* ordered Sn₀.₂Si₀.₈C (P3m1, No. 156): PBEsol elastic constant C13 61.40 GPa, elastic constant C33 494.2 GPa, elastic constant C44 121.8 GPa, polycrystalline Poisson's ratio ν (Hill average) 0.197, empirically predicted hardness H_V 22.75 GPa, polycrystalline P-wave velocity 9.695 km/s
* YIrH6 (R-3m): PBEsol elastic constant C13 49.19 GPa, elastic constant C33 146.0 GPa, elastic constant C44 40.71 GPa, polycrystalline Poisson's ratio ν (Hill average) 0.253, polycrystalline P-wave velocity 4.596 km/s, v_t (polycrystal) 2.644 km/s
* Mg2PbSiP4 (I-4): rVV10 elastic constant C13 47.47 GPa, elastic constant C33 76.12 GPa, elastic constant C44 38.55 GPa, polycrystalline Poisson's ratio ν (Hill average) 0.296, polycrystalline P-wave velocity 5.215 km/s, v_t (polycrystal) 2.808 km/s
* GaGeSb2 (R-3m): PBEsol elastic constant C13 57.76 GPa, elastic constant C33 83.86 GPa, elastic constant C44 47.79 GPa, polycrystalline Poisson's ratio ν (Hill average) 0.329, polycrystalline P-wave velocity 3.842 km/s, v_t (polycrystal) 1.940 km/s
* KAcPH (P4/nmm, No. 129): PBEsol elastic constant C13 33.60 GPa, elastic constant C33 71.18 GPa, elastic constant C44 24.81 GPa, polycrystalline Poisson's ratio ν (Hill average) 0.285, polycrystalline P-wave velocity 3.768 km/s, v_t (polycrystal) 2.065 km/s
* LaSc₃ (P6̄m2, No. 187): PBEsol elastic constant C13 28.10 GPa, elastic constant C33 83.32 GPa, elastic constant C44 21.31 GPa, direction-averaged Drude plasma frequency 3.002 eV, ħω_p,ab 3.066 eV, c-axis unscreened plasma energy 2.869 eV
* ordered Cd₀.₁₂₅Zn₀.₈₇₅S₀.₅Se₀.₅ (P3m1, No. 156): PBEsol elastic constant C13 42.20 GPa, elastic constant C33 129.2 GPa, elastic constant C44 23.74 GPa, polycrystalline Poisson's ratio ν (Hill average) 0.318, polycrystalline P-wave velocity 4.642 km/s, v_t (polycrystal) 2.400 km/s
* Hf₂ZnCu (P4/mmm, No. 123): PBEsol elastic constant C13 124.3 GPa, elastic constant C33 149.6 GPa, elastic constant C44 61.07 GPa, direction-averaged Drude plasma frequency 3.838 eV, ħω_p,ab 3.773 eV, c-axis unscreened plasma energy 3.964 eV
* Cs3BO3 (P63/m): PBEsol elastic constant C13 5.25 GPa, elastic constant C33 20.10 GPa, elastic constant C44 3.99 GPa, polycrystalline Poisson's ratio ν (Hill average) 0.310, polycrystalline P-wave velocity 2.077 km/s, v_t (polycrystal) 1.089 km/s
* TaPtAl (I4mm, No. 107): HSE06 elastic constant C13 156.8 GPa, elastic constant C33 313.8 GPa, elastic constant C44 142.1 GPa, polycrystalline Poisson's ratio ν (Hill average) 0.302, polycrystalline P-wave velocity 4.865 km/s, v_t (polycrystal) 2.592 km/s
* MgZn₆O₇ (R3m, No. 160): PBEsol elastic constant C13 96.30 GPa, elastic constant C33 227.6 GPa, elastic constant C44 34.71 GPa, polycrystalline Poisson's ratio ν (Hill average) 0.369, polycrystalline P-wave velocity 6.054 km/s, v_t (polycrystal) 2.761 km/s
* Ca₂Rh₃Co (R3̄m, No. 166): PBEsol elastic constant C13 87.69 GPa, elastic constant C33 210.0 GPa, elastic constant C44 38.70 GPa, max. atomic spin moment m_s 1.359 μB, polycrystalline Poisson's ratio ν (Hill average) 0.328, polycrystalline P-wave velocity 5.139 km/s
* CdAlSbSe (R3m, No. 160): PBEsol elastic constant C13 32.35 GPa, elastic constant C33 95.21 GPa, elastic constant C44 18.99 GPa, polycrystalline Poisson's ratio ν (Hill average) 0.313, polycrystalline P-wave velocity 4.066 km/s, v_t (polycrystal) 2.121 km/s
* Zr2Cu3Si (R-3m): PBEsol elastic constant C13 99.66 GPa, elastic constant C33 244.4 GPa, elastic constant C44 76.41 GPa, max. atomic spin moment m_s 0.492 μB, direction-averaged Drude plasma frequency 3.575 eV, ħω_p,ab 3.255 eV
* BeGeN₂ (I4̄2d, No. 122): PBEsol elastic constant C13 140.0 GPa, elastic constant C33 343.6 GPa, elastic constant C44 196.6 GPa, polycrystalline Poisson's ratio ν (Hill average) 0.210, polycrystalline P-wave velocity 8.951 km/s, v_t (polycrystal) 5.422 km/s
* ordered Mg₀.₆Zn₀.₄Se (I4̄m2, No. 119): PBEsol elastic constant C13 46.23 GPa, elastic constant C33 71.57 GPa, elastic constant C44 24.40 GPa, polycrystalline Poisson's ratio ν (Hill average) 0.346, polycrystalline P-wave velocity 4.418 km/s, v_t (polycrystal) 2.145 km/s
* Ti₂ZnGa (P4/mmm, No. 123): HSEsol elastic constant C13 113.8 GPa, elastic constant C33 168.0 GPa, elastic constant C44 119.3 GPa, polycrystalline Poisson's ratio ν (Hill average) 0.316, polycrystalline P-wave velocity 5.670 km/s, v_t (polycrystal) 2.942 km/s
* Li₂CaZnSb₂ (P4̄m2, No. 115): PBEsol elastic constant C13 24.42 GPa, elastic constant C33 68.15 GPa, elastic constant C44 12.13 GPa, polycrystalline Poisson's ratio ν (Hill average) 0.311, polycrystalline P-wave velocity 3.831 km/s, v_t (polycrystal) 2.006 km/s
* Rb4Se3S (P3m1): PBEsol elastic constant C13 7.62 GPa, elastic constant C33 14.23 GPa, elastic constant C44 9.23 GPa, polycrystalline Poisson's ratio ν (Hill average) 0.260, polycrystalline P-wave velocity 2.670 km/s, v_t (polycrystal) 1.520 km/s
* LuZrN₂ (R3̄m, No. 166): PBEsol elastic constant C13 127.3 GPa, elastic constant C33 427.2 GPa, elastic constant C44 182.9 GPa, direction-averaged Drude plasma frequency 6.456 eV, ħω_p,ab 6.468 eV, c-axis unscreened plasma energy 6.431 eV
* BaPtGa (P6̄m2, No. 187): PBEsol elastic constant C13 41.16 GPa, elastic constant C33 62.92 GPa, elastic constant C44 12.82 GPa, direction-averaged Drude plasma frequency 4.438 eV, ħω_p,ab 4.842 eV, c-axis unscreened plasma energy 3.493 eV
* Gd3NiAg2 (P4/mmm): r²SCAN elastic constant C13 59.15 GPa, elastic constant C33 97.65 GPa, elastic constant C44 23.57 GPa, max. atomic spin moment m_s 7.432 μB, polycrystalline Poisson's ratio ν (Hill average) 0.353, polycrystalline P-wave velocity 3.360 km/s
* MoCu₂Al (P6₃/mmc, No. 194): PBEsol elastic constant C13 109.0 GPa, elastic constant C33 312.4 GPa, elastic constant C44 57.61 GPa, max. atomic spin moment m_s 0.678 μB, polycrystalline Poisson's ratio ν (Hill average) 0.359, polycrystalline P-wave velocity 5.632 km/s
* Ba3OS2 (P-3m1): PBEsol elastic constant C13 37.19 GPa, elastic constant C33 83.75 GPa, elastic constant C44 35.92 GPa, polycrystalline Poisson's ratio ν (Hill average) 0.297, polycrystalline P-wave velocity 4.163 km/s, v_t (polycrystal) 2.238 km/s
* ordered AlAs₀.₅Sb₀.₅ (P4̄m2, No. 115): PBEsol elastic constant C13 46.39 GPa, elastic constant C33 91.85 GPa, elastic constant C44 42.20 GPa, polycrystalline Poisson's ratio ν (Hill average) 0.272, empirically predicted hardness H_V 5.010 GPa, polycrystalline P-wave velocity 5.145 km/s
* TaVMoRu (P4mm, No. 99): HSE06 elastic constant C13 146.6 GPa, elastic constant C33 505.2 GPa, elastic constant C44 100.8 GPa, polycrystalline Poisson's ratio ν (Hill average) 0.292, polycrystalline P-wave velocity 6.032 km/s, v_t (polycrystal) 3.268 km/s
* LaAuGe₂ (R3̄m, No. 166): HSE06 elastic constant C13 65.55 GPa, elastic constant C33 106.3 GPa, elastic constant C44 33.56 GPa, polycrystalline Poisson's ratio ν (Hill average) 0.346, polycrystalline P-wave velocity 3.760 km/s, v_t (polycrystal) 1.823 km/s
* ordered Cd₀.₅Zn₁.₅SiO₄ (R3̄m, No. 166): PBEsol elastic constant C13 147.6 GPa, elastic constant C33 267.4 GPa, elastic constant C44 55.61 GPa, polycrystalline Poisson's ratio ν (Hill average) 0.354, polycrystalline P-wave velocity 6.916 km/s, v_t (polycrystal) 3.285 km/s
* TaRhNiAu (I4̄m2, No. 119): PBEsol elastic constant C13 198.9 GPa, elastic constant C33 354.8 GPa, elastic constant C44 121.6 GPa, polycrystalline Poisson's ratio ν (Hill average) 0.327, polycrystalline P-wave velocity 4.929 km/s, v_t (polycrystal) 2.502 km/s
* ordered ZnS₀.₂₅Se₀.₅Te₀.₂₅ (R3m, No. 160): PBEsol elastic constant C13 37.18 GPa, elastic constant C33 116.7 GPa, elastic constant C44 24.26 GPa, polycrystalline Poisson's ratio ν (Hill average) 0.304, polycrystalline P-wave velocity 4.368 km/s, v_t (polycrystal) 2.319 km/s
* MgCeSn (I4/mmm, No. 139): r²SCAN elastic constant C13 19.85 GPa, elastic constant C33 116.0 GPa, elastic constant C44 28.46 GPa, max. atomic spin moment m_s 0.973 μB, polycrystalline Poisson's ratio ν (Hill average) 0.210, polycrystalline P-wave velocity 4.267 km/s; vs experimental value: MgCeSn (Pnma): ordered moment 1.45 μB (for Ce, 2 K, neutron powder diffraction)
* Mg₂BeHgS₄ (R3m, No. 160): PBEsol elastic constant C13 45.73 GPa, elastic constant C33 125.0 GPa, elastic constant C44 15.09 GPa, polycrystalline Poisson's ratio ν (Hill average) 0.368, polycrystalline P-wave velocity 4.788 km/s, v_t (polycrystal) 2.186 km/s